Computed values

As measured, NiSb (P63/mmc) has a formation enthalpy of -20 kcal/mol (298 K). We ran PBE on breithauptite (nickel antimonide) [P6$_{3}$/mmc, No. 194] and found that its energy of formation is -0.26 eV per atom.

When Ba$_{2}$PtAu [Amm2, No. 38] is calculated with PBE, the energy of formation is -0.76 eV per atom.

When Li$_{3}$MgH$_{5}$ [P4/mbm, No. 127] is calculated with r2SCAN, the energy of formation is -0.30 eV per atom.

We ran r2SCAN on LiCuCl$_{2}$ [R$\bar{3}$m, No. 166] and found that its energy of formation is -1.23 eV per atom.

We ran r²SCAN+rVV10 on CuThNS [P4/nmm, No. 129] and found that its energy of formation is -1.52 eV per atom.

When TlSbO$_{2}$ [C2/m, No. 12] is calculated with r²SCAN+rVV10, the energy of formation is -1.21 eV per atom.

We ran r2SCAN on cubic ZnRh₃B [No. 221] and found that its energy of formation is -0.22 eV per atom.

In the lab, LiO (P63/mmc) shows a formation enthalpy of -1.639 eV/atom (298 K). When LiO [Fm-3m] is calculated with PBE, the energy of formation is -1.02 eV per atom.

We ran r²SCAN+rVV10 on RbGeBr3 [Pc] and found that its energy of formation is -1.18 eV per atom.

We ran r2SCAN on BaPaRhIr [Pmmn] and found that its energy of formation is -0.67 eV per atom.

We ran r²SCAN+rVV10 on BaLaRh$_{2}$Si$_{2}$ [P4mm, No. 99] and found that its energy of formation is -0.87 eV per atom.

When YbRh [Pm$\bar{3}$m, No. 221] is calculated with r²SCAN+rVV10, the energy of formation is -0.71 eV per atom.

When CuGeI$_{3}$ [P2$_{1}$/m, No. 11] is calculated with r²SCAN+rVV10, the energy of formation is -0.24 eV per atom.

We ran r2SCAN on NaPaO$_{3}$ [Pnma, No. 62] and found that its energy of formation is -3.31 eV per atom.

In experiments on ThO2 (Fm-3m), the formation enthalpy is -291.6 kcal/mol, or -4.215 eV/atom (298 K). We ran r2SCAN on thorianite (thorium dioxide) and found that its energy of formation is -4.19 eV per atom.

When TlZrTe2 [R3m] is calculated with r²SCAN+rVV10, the energy of formation is -0.80 eV per atom.

We ran r2SCAN on La$_{2}$ThPO$_{4}$ [P2/m, No. 10] and found that its energy of formation is -3.38 eV per atom.

We ran PBEsol on NdZnGa [P6$_{3}$mc, No. 186] and found that its energy of formation is -0.57 eV per atom.

We ran r2SCAN on Ti$_{5}$(CN$_{2}$)N$_{5}$ [P4/mmm, No. 123] and found that its energy of formation is -1.44 eV per atom.

We ran r2SCAN on CuGaCl4 [P-43n] and found that its energy of formation is -1.10 eV per atom.

We ran r2SCAN on SrCa$_{2}$V$_{2}$O$_{8}$ [R$\bar{3}$, No. 148] and found that its energy of formation is -3.12 eV per atom.

When ErNbRu$_{2}$ [Fm$\bar{3}$m, No. 225] is calculated with PBEsol, the energy of formation is -0.33 eV per atom.

We ran r²SCAN+rVV10 on LuAgTe$_{2}$ [P3m1, No. 156] and found that its energy of formation is -0.97 eV per atom.

When La3GaO6 [R-3] is calculated with HSE06, the energy of formation is -3.01 eV per atom.

We ran r²SCAN+rVV10 on NaHf3Pd5 [I4mm] and found that its energy of formation is -0.61 eV per atom.

In the lab, MgSe (phase not stated) shows a formation enthalpy of -272.9 kJ/mol. When wurtzite magnesium selenide is calculated with r2SCAN, the energy of formation is -1.47 eV per atom.

Experiment gives K2PdF6 (P-3m1) a formation enthalpy of -2040 kJ/mol (at 298 K, by solution calorimetry). When K2PdF6 [P-3m1] is calculated with r²SCAN+rVV10, the energy of formation is -2.37 eV per atom.

When LiAl$_{3}$O(BO$_{4}$)(BO$_{3}$) [P2$_{1}$/m, No. 11] is calculated with r2SCAN, the energy of formation is -2.96 eV per atom.

When Li$_{2}$CaMgF$_{6}$ [Iba2, No. 45] is calculated with r2SCAN, the energy of formation is -3.67 eV per atom.

We ran PBEsol on Ta$_{2}$TcRhAs$_{2}$ [P2$_{1}$/m, No. 11] and found that its energy of formation is -0.46 eV per atom.

We ran HSE06 on ScAlCO [R-3m] and found that its energy of formation is -1.84 eV per atom.

When Zn2P2O7 (C2/c) is measured, the formation enthalpy is -600 kcal/mol (single crystal, 298.15 K). We ran r²SCAN+rVV10 on beta-Zn2P2O7 [C2/m] and found that its energy of formation is -2.22 eV per atom.